With DFT-r2SCAN, we obtain for hafnium silicide (Hf$_{3}$Si$_{2}$) [P4/mbm] a net magnetic moment μ of 0.0 μ_B/atom.
Calculations on ZnAlAsS [R3m] with DFT-r2SCAN yield a net magnetic moment μ of 0.0 μ_B/atom.
With DFT-r2SCAN, we obtain for lutetium nickel borocarbide [I4/mmm] a net magnetic moment μ of 0.0 μ_B/atom.
With DFT-r2SCAN, we obtain for theta-Al2O3 [C2/m] a net magnetic moment μ of 0.0 μ_B/atom.
With DFT-r2SCAN, we obtain for YMgIn$_{2}$ intermetallic [I$\bar{4}$2m] a net magnetic moment μ of 0.0 μ_B/atom.
Calculations on TcFeAl [I4mm] with DFT-r2SCAN yield a net magnetic moment μ of 0.0 μ_B/atom.
Calculations on orthorhombic perovskite scandium aluminate with DFT-r2SCAN yield a net magnetic moment μ of 0.0 μ_B/atom.
Calculations on cubic barium titanate [Pm$\bar{3}$m] with DFT-r2SCAN yield a net magnetic moment μ of 0.0 μ_B/atom.
Calculations on ordered ZnTe$_{0.125}$Se$_{0.875}$ [P$\bar{4}$m2] with DFT-r2SCAN yield a net magnetic moment μ of 0.0 μ_B/atom.
With DFT-r2SCAN, we obtain for niobium digermanide [P6$_{2}$22] a net magnetic moment μ of 0.0 μ_B/atom.
Calculations on ordered CdSe$_{0.25}$S$_{0.75}$ [Pmn2$_{1}$] with DFT-r2SCAN yield a net magnetic moment μ of 0.0 μ_B/atom.
Calculations on 211 MAX phase vanadium aluminum carbide with DFT-r2SCAN yield a net magnetic moment μ of 0.0 μ_B/atom.
Calculations on actinium nickel silicide (AcNi$_{5}$Si$_{3}$) [Cmcm] with DFT-r2SCAN yield a net magnetic moment μ of 0.0 μ_B/atom.
Calculations on calcite calcium carbonate [R$\bar{3}$c] with r2SCAN+rVV10 yield a net magnetic moment μ of 0.0 μ_B/atom.
Calculations on MgO2 [Pa-3] with DFT-r2SCAN yield a net magnetic moment μ of 0.0 μ_B/atom.
Calculations on strontium lanthanum nitride (SrLaN$_{4}$) [P4/mmm] with DFT-r2SCAN (remark: the magnetic order is undecided) yield a net magnetic moment μ of 0.1 μ_B/atom.
Calculations on wurtzite indium antimonide with DFT-r2SCAN yield a net magnetic moment μ of 0.0 μ_B/atom.
Calculations on scandium iron germanide (ScFeGe) [P$\bar{6}$2m] with DFT-r2SCAN yield a net magnetic moment μ of 0.0 μ_B/atom.
Calculations on AlGeTe3 [R-3] with r2SCAN+rVV10 yield a net magnetic moment μ of 0.0 μ_B/atom.
With DFT-r2SCAN, we obtain for full-Heusler Fe$_{2}$MnSi a net magnetic moment μ of 0.0 μ_B/atom. As measured, it has a saturation moment per atom of 0.4625 μB (2 K, spontaneous magnetization).
Calculations on Li$_{2}$Mg$_{2}$Ga intermetallic [Cmcm] with DFT-r2SCAN yield a net magnetic moment μ of 0.0 μ_B/atom.
With DFT-r2SCAN, we obtain for barium tungsten nitride (BaWN$_{3}$) [P2$_{1}$/c] a net magnetic moment μ of 0.0 μ_B/atom.
With DFT-r2SCAN, we obtain for Zr$_{2}$MoPd intermetallic [P4/mmm] a net magnetic moment μ of 0.0 μ_B/atom.
Calculations on Co$_{3}$InSn$_{2}$ intermetallic [P6/mmm] with DFT-r2SCAN yield a net magnetic moment μ of 0.0 μ_B/atom.
With DFT-r2SCAN, we obtain for Ni2ZrGe [P21/c] a net magnetic moment μ of 0.0 μ_B/atom.
Calculations on L12 zirconium trialuminide [Pm$\bar{3}$m] with DFT-r2SCAN yield a net magnetic moment μ of 0.0 μ_B/atom.
Calculations on iron cobalt germanide (FeCo$_{2}$Ge$_{3}$) [Cmmm] with DFT-r2SCAN yield a net magnetic moment μ of 0.0 μ_B/atom.
With DFT-r2SCAN, we obtain for Y₂MnC₄ [Ibam] a net magnetic moment μ of 0.0 μ_B/atom.
With DFT-r2SCAN, we obtain for TaNbO$_{2}$N$_{2}$ [C2/m] a net magnetic moment μ of 0.0 μ_B/atom.
With DFT-r2SCAN, we obtain for zirconium nitride (Zr$_{6}$N) [P$\bar{3}$1m] a net magnetic moment μ of 0.0 μ_B/atom.
With DFT-r2SCAN, we obtain for Sc4PdPt2 [I4/mmm] a net magnetic moment μ of 0.0 μ_B/atom.
With DFT-r2SCAN, we obtain for silver indium gallium telluride (Ag$_{2}$InGaTe$_{4}$) [I$\bar{4}$] a net magnetic moment μ of 0.0 μ_B/atom.